SevenNet-l3i5+D3(BJ) (machine-learned potential) predicts that monoclinic ZrSiO$_{4}$ (P2, no. 3) has a volume of 16 Å³ per atom. As measured, ZrSiO4 (I41/amd) has a volume of 10.94 Å³/atom (diffraction). DFT-PBE predicts that monoclinic ordered Ga$_{0.75}$Al$_{0.25}$N (Pm, no. 6) (-0.75% biaxial strain in the (001) plane) has a volume of 11 Å³ per atom. DFT-PBEsol gives Tl4PbTe3 (I4/mcm) (+2.25% biaxial strain in the (001) plane) a volume of 32 Å³ per atom. Experiment gives unstrained Tl4PbTe3 (I4/mcm) a volume of 31.96 Å³/atom (diffraction). PBE+U predicts that tetragonal Pb$_{2}$HfTiO$_{6}$ (P4mm, no. 99) has a volume of 14 Å³ per atom. DFT-PBEsol gives rhombohedral ordered AlAs$_{0.5}$Sb$_{0.5}$ (R3m, no. 160) (+2.4% biaxial strain in the (10-10) plane) a volume of 27 Å³ per atom. DFT-PBEsol predicts that rhombohedral In$_{2}$Ga$_{2}$As$_{3}$Sb (R3m, no. 160) (+0.75% uniaxial strain along [0001]) has a volume of 27 Å³ per atom. SevenNet-l3i5 (machine-learned potential) gives orthorhombic Cd$_{2}$Sn$_{2}$S$_{3}$Te (Pmmm, no. 47) (at 4 GPa) a volume of 23 Å³ per atom. MACE-MPA-0 (machine-learned potential) predicts that Cu2InGaO4 (P-3m1) has a volume of 13 Å³ per atom. DFT-PBE predicts that rhombohedral ordered PbS$_{0.5}$Se$_{0.5}$ (R$\bar{3}$m, no. 166) (at 4.5 GPa) has a volume of 26 Å³ per atom. PET-OMAD-S+D3(BJ) (machine-learned potential) gives hexagonal Mg$_{3}$BiPAs$_{2}$ (P$\bar{6}$m2, no. 187) (at 1 GPa) a volume of 28 Å³ per atom. DFT-PBEsol gives monoclinic GeHf$_{3}$O$_{8}$ (C2, no. 5) a volume of 27 Å³ per atom. DFT-PBE predicts that hexagonal La$_{5}$Bi$_{3}$ (P6$_{3}$/mcm, no. 193) has a volume of 35 Å³ per atom. DFT-PBEsol predicts that cubic SnZrO$_{3}$ (Pm$\bar{3}$m, no. 221) has a volume of 14 Å³ per atom. rigid-ion Morse (force field) predicts that tetragonal Sr$_{2}$TiSnO$_{6}$ (I4/m, no. 87) (-0.5% biaxial strain in the (001) plane) has a volume of 13 Å³ per atom. PET-OMAD-S+D3(BJ) (machine-learned potential) gives orthorhombic ordered MoS$_{0.5}$Se$_{1.5}$ (Imm2, no. 44) a volume of 18 Å³ per atom. DFT-PBE gives Sr2YRuO6 (R-3) a volume of 14 Å³ per atom.